Calculated properties

According to GGA-PBE, the (112̄0) facet of AlB2-type YB₂ (6.5 Å film) has a WF of 3.07 eV.
At the GGA-PBE level, the (112̄0) facet of ordered ZnS₀.₅Se₀.₅ (R3m) (3.9 Å film) shows an ionisation energy of 5.88 eV.
According to SevenNet-0 (machine-learned potential), Sr₂ZrPbO₆ (P4/mbm) has a highest Γ-point phonon frequency of the simulation cell of 739.3 1/cm.
According to GGA-PBE, Tl₃AsSeS₂ (Cm) (remark: doubtful: the cell and its end members may not have kept one structure) has a mixing enthalpy with respect to R3m Tl₃AsSe₃ and R3m Tl₃AsS₃ of 0.605 meV/atom.
In the lab, CsH (Fm-3m) shows a band gap of 4.4 eV (at zero pressure). According to GGA-PBE, the (110) facet of CsCl-type CsH (10.9 Å film) has a calculated minimum direct band gap of 2.675 eV.
According to GGA-PBE, Pb on the Al site (Pb_{Al}) (next to 1 Co) in CoAg₃Al₆ (P3m1) (1 in 18) has a mean density of states in a window of roughly ±0.4 eV centred on EF of 0.301 states/eV per atom.
According to MACE-MPA-0 (machine-learned potential), Cu₃In₂AlO₆ (C2/m) (remark: without LO-TO splitting) has a highest-frequency Γ mode without LO–TO splitting of 637 1/cm.
At the HSE06@PBE level, the (112̄0) facet of CuPt-ordered Al₀.₅Ga₀.₅As (6.1 Å film) shows an electron affinity χ of 4.63 eV.
At the GGA-PBEsol level, the (100) facet of MnVSi₂ (P2₁) (4.6 Å film) shows a maximum local spin moment of 0.000 μB.
At the GGA-PBE level, the (001) facet of RuPt₄ (Immm) (6.9 Å film) shows a WF of 4.77 eV.
At the GGA-PBE level, Mn₂ZnAl (P4/mmm) shows a mean density of states in a window of roughly ±0.2 eV centred on EF of 0.710 states/eV per atom, a ⟨vF⟩ of 3.662 10⁵ m/s, a spin polarization near the Fermi level of -50.92 % and a maximum local spin moment of 2.646 μB.
Experiment gives InP (F-43m) a formation enthalpy of -75 kJ/mol (298 K, thermochemical tables). At the r²SCAN level, wurtzite InP shows an E_f of -0.37 eV atom⁻¹.
According to GGA-PBE, Sr₂RuSnO₆ (I4/m) has a total magnetic moment per atom of 0.20 μB per atom.
At the Stillinger-Weber (force field) level, Cd2Zn2Se3Te (Cm) shows a cell volume per atom of 26.5 Å^3/atom.
At the GGA-PBE level, a neutral vacant Cl site (Va_{Cl}) in BaHfCCl (R3m) (28-atom cell) shows a mean outward NN displacement Δr around the defect of -0.039 Å and a max. displacement of host atoms of 0.039 Å.
At the r²SCAN level, the (101̄0) facet of HfNi₂Sb (P6₃/mmc) (7.2 Å film) shows a mean distance to the closest neighbouring atom of 2.425 Å, a vertical distance between the film's topmost and bottommost nuclei of 5.551 Å and a minimum distance between any two atoms of 2.310 Å.